compound  space group  functional  remark  net moment [μB/atom]  observed
chalcopyrite ZnSiP2  I-42d  r2SCANh  -  0.00  -
NaFe$_2$As$_2$  I4/mmm  r²SCAN  -  0.00  -
YTi$_3$Fe$_6$Co$_2$  P3m1  r²SCAN  -  1.09  -
TlPbO(NO2)  C2/m  PBEsol  -  0.00  -
K$_2$SrOsO$_6$  P2$_1$/c  PBE  -  0.00  -
Bi$_2$CoMnO$_6$  C2/c  r²SCAN  -  0.00  -
cubic perovskite strontium ferrate(IV)  -  r²SCAN  -  0.79  saturation moment per atom = 0.7 μB (in a saturating field, 4 K, pulsed-field magnetization along [111])
LiSnTa2S4  P-3m1  r2SCAN+rVV10  -  0.00  -
Tl$_2$PbF$_4$  P4/nmm  r2SCAN+rVV10  -  0.00  -
RbLu$_2$ScO$_5$  P3m1  r2SCAN+rVV10  -  0.00  -
TmPd2Sn  Fm-3m  PBE  4f moments left out  0.00  -
Ag₅SmSb₂  P4/nmm  r²SCAN  4f moments left out  0.00  -
MnNiPt  Pmma  PBE  -  0.00  -
Co$_6$NiRh  Fm$\bar{3}$m  r²SCAN  -  1.63  -
LaLuS3  Pnma  PBE  -  0.00  -
Cs2MgMnF6  P4/mmm  r2SCAN+U  -  0.00  -
CrUO6  P42/m  r2SCAN+U  -  0.00  -
NaScSe$_2$  Fd$\bar{3}$m  r²SCAN  -  0.00  -
GdPtBe  Pnma  r²SCAN  the magnetic order is undecided  2.48  -
AlAcF$_6$  R$\bar{3}$m  r2SCAN+rVV10  -  0.00  -
MnSb$_2$O$_6$ (manganese(II) antimonate)  P$\bar{3}$1m  r2SCAN+U  -  0.00  saturation moment per atom = 0.5444 μB (powder, in a saturating field, 2.4 K, pulsed-field magnetisation up to 25 T)
Hf$_2$Cr$_3$Re  P6$_3$/mmc  r²SCAN  -  0.02  -
Ca$_3$GeO$_5$  P6$_3$mc  r²SCAN  -  0.00  -
Tl2HfBr6  P4/mnc  rev-vdW-DF2  -  0.00  -